Calculated properties

FeB-type MnB (Pnma); r2SCAN+rVV10; magnetic moment per atom 1.04 μB/atom; vs measured: saturation moment per atom = 0.96 μB (extrapolated to 0 K)
quaternary Heusler MnCoNiSn (F$\bar{4}$3m), (001) biaxial strain, ε$_{∥}$ = +1%, ε$_{⊥}$ = 0; AM05; magnetic moment per atom 1.19 μB/atom; vs measured: unstrained MnCoNiSn (F-43m): saturation moment per atom = 1.2 μB (5 K, magnetisation isotherm to 50 kOe)
MnW$_{3}$B$_{8}$ (Fmmm); optB88-vdW (remark: not the ground state); magnetic moment per atom 0.28 μB/atom
V$_{2}$Cu$_{3}$Pd$_{3}$ (C222); mBEEF (remark: not the ground state); magnetic moment per atom 0.55 μB/atom
CoGa$_{2}$Se$_{4}$ (I$\bar{4}$2m); DFT-LDA; magnetic moment per atom 0.00 μB/atom
CoPtCu$_{2}$ (C2/m); r²SCAN; magnetic moment per atom 0.48 μB/atom
Co3Ga2Ge (Cmmm); vdW-DF2; magnetic moment per atom 0.27 μB/atom
ordered MnAl$_{0.5}$In$_{0.5}$ (P4/mmm); DFT-LDA; magnetic moment per atom 1.54 μB/atom